DFT results

At the r²SCAN+D3(BJ)-ATM level, orthorhombic intermetallic Rh₅Cu₂ in Immm, No. 71 (+2.4% [001] uniaxial strain, lateral dimensions fixed) shows a calculated band gap of 0.00 eV.

At the DFT-r2SCAN level, tetragonal C₆GeSi₅ in P4̄m2, No. 115 shows an elastic constant C33 of 400.2 GPa, an elastic constant C44 of 250.2 GPa, a Poisson's ratio (Hill average) of 0.158, a Vickers hardness (empirical estimate) of 29.60 GPa, a longitudinal speed of sound in a polycrystal of 11.38 km/s and a transverse speed of sound in a polycrystal of 7.251 km/s.

At the PET-OMat-S (machine-learned potential) level, orthorhombic intermetallic Zr₂HgAl in Cmmm, No. 65 shows an energy of formation of -0.29 eV per atom.

At the DD-r²SCANH level, hcp krypton shows a calculated band gap of 11.74 eV. As measured, Kr (solid, Fm-3m) has a band gap of 11.7 eV.

According to DFT-PBEsol, Ba3Fe2GeO9 in P-3m1 has a calculated band gap of 0.00 eV.

According to DFT-HSE06, Li4Sr4As3P in Pm (at 1 GPa) has a calculated band gap of 1.73 eV.

At the DFT-PBEsol level, HfCr4Zn3 in P4/mmm (remark: not the ground state) shows a transverse speed of sound in a polycrystal of 2.813 km/s and an elastic Debye temperature of 382.0 K.

At the r²SCAN+D3(BJ) level, rhombohedral C₃H₁₂GaN in R3m, No. 160 (at 8 GPa) shows a volume of 6.7 Å³ per atom. In the lab, C3H12GaN (R3m) at ambient pressure shows a volume of 9.78 Å³/atom (150 K, diffraction).

At the DFT-PBEsol level, rhombohedral silver chromium niobium sulfide Ag₂Cr₃NbS₈ in R3̄m, No. 166 (↑↑↓) shows a mean distance to the nearest neighbour of 2.393 Å.

At the DFT-PBEsol level, InGaAlN3 in P3m1 shows a mean electron mass of 0.13 electron masses.

According to r²SCAN+rVV10, orthorhombic lead cadmium selenide Pb₃CdSe₄ in Amm2, No. 38 (at 3 GPa) (remark: doubtful) has an extinction coefficient at 589 nm of 1.727.

According to DFT-PBEsol, trigonal S₂TeY₂ in P3̄m1, No. 164 has a bulk modulus of 66 GPa.

At the RS-DDH level, tetragonal barium strontium sulfide BaSr₃S₄ in P4/mmm, No. 123 shows a calculated band gap of 3.65 eV.

At the EAM (force field) level, orthorhombic intermetallic ZrAu₃ in Pmmn, No. 59 (+3% (010) biaxial strain) (remark: doubtful: it relaxed to a cell whose proportions differ from the given one's by over 8%) shows an energy relative to the unstrained cell of 14.98 meV/atom and a mean in-plane stress, positive in tension of 4.269 GPa.

At the PET-OMAD-S (machine-learned potential) level, Na2BeGeP2 in P3m1 shows a bulk modulus of 44 GPa.

According to HSE06@PBE, monoclinic calcium bismuth tantalum oxide Ca₂BiTaO₆ in C2/m, No. 12 has a calculated band gap of 3.51 eV.